{"formula": "Mn2Zr", "sg": "P6_3/mmc, hexagonal", "xc": "r2SCAN meta-GGA", "volume per atom [Å3/atom]": 16.6}
{"formula": "rock-salt ScN", "sg": "Fm-3m", "case": "no spin", "xc": "r2SCAN+rVV10", "volume per atom [Å3/atom]": 11.3, "experiment": "ScN (Fm-3m): volume 11.46 Å³/atom (diffraction)"}
{"formula": "half-Heusler BiPdDy", "xc": "r2SCAN meta-GGA", "volume per atom [Å3/atom]": 24.7}
{"formula": "Al2CuTb", "sg": "Cmcm, orthorhombic", "xc": "r2SCAN meta-GGA", "volume per atom [Å3/atom]": 18.1}
{"formula": "InIr4Sc3", "sg": "R-3m, rhombohedral", "xc": "r2SCAN meta-GGA", "volume per atom [Å3/atom]": 16.5}
{"formula": "Bi2GaBa", "sg": "Cmcm, orthorhombic", "xc": "r2SCAN meta-GGA", "volume per atom [Å3/atom]": 34.9}
{"formula": "Na2GeS3", "sg": "P2_1/c, monoclinic", "xc": "r2SCAN meta-GGA", "volume per atom [Å3/atom]": 23.3}
{"formula": "FeGe2", "sg": "I4/mcm, tetragonal", "xc": "DFT (PBEsol)", "volume per atom [Å3/atom]": 13.7}
{"formula": "NbTi3N2", "sg": "Cmcm, orthorhombic", "xc": "r2SCAN meta-GGA", "volume per atom [Å3/atom]": 12.6}
{"formula": "V5Li4O10", "sg": "P1, triclinic", "xc": "r2SCAN+U", "volume per atom [Å3/atom]": 9.4}
{"formula": "Sc3MoO6", "sg": "Ia-3", "xc": "r2SCAN+U", "volume per atom [Å3/atom]": 12.0}
{"formula": "CuErAs2", "sg": "P4/nmm, tetragonal", "xc": "r2SCAN meta-GGA", "volume per atom [Å3/atom]": 18.2, "experiment": "volume 18.30 Å³/atom (293 K, diffraction)"}
{"formula": "Zn4CdSe4S", "sg": "Imm2, orthorhombic", "xc": "HSE06 hybrid DFT", "volume per atom [Å3/atom]": 23.6}
{"formula": "CuGeAsTe", "sg": "Pmn2_1, orthorhombic", "xc": "r2SCAN meta-GGA", "volume per atom [Å3/atom]": 24.4}
{"formula": "Sr2GaTaO6", "sg": "P4/mbm", "xc": "HSE06 hybrid DFT", "volume per atom [Å3/atom]": 12.3, "experiment": "Sr2GaTaO6 (I4/m): volume 12.27 Å³/atom (298 K, diffraction)"}
{"formula": "ZnTi2O", "sg": "Cmcm, orthorhombic", "xc": "r2SCAN meta-GGA", "volume per atom [Å3/atom]": 12.5}
{"formula": "V3PdCu", "sg": "I4mm", "xc": "r2SCAN meta-GGA", "volume per atom [Å3/atom]": 13.4}
{"formula": "Zr2Pd", "sg": "Fd-3m", "xc": "r2SCAN+rVV10", "volume per atom [Å3/atom]": 20.3, "experiment": "Zr2Pd (I4/mmm): volume 19.87 Å³/atom (diffraction)"}
{"formula": "Mo11Zn12SeO48", "sg": "C2, monoclinic", "xc": "r2SCANh", "volume per atom [Å3/atom]": 10.8}
{"formula": "MgY4S2", "sg": "Cmcm, orthorhombic", "xc": "r2SCAN+rVV10", "volume per atom [Å3/atom]": 25.3}
{"formula": "Ag2InAlSe4", "sg": "I-4", "xc": "HSE06 hybrid DFT", "volume per atom [Å3/atom]": 26.5}
{"formula": "Ir7Mn", "sg": "Fm-3m, cubic", "xc": "r2SCAN meta-GGA", "volume per atom [Å3/atom]": 14.1}
{"formula": "Bi16Al31CuSb16", "sg": "C2, monoclinic", "xc": "r2SCAN+rVV10", "volume per atom [Å3/atom]": 30.3}
{"formula": "IrNi5", "sg": "C2/m, monoclinic", "xc": "r2SCAN meta-GGA", "volume per atom [Å3/atom]": 11.3}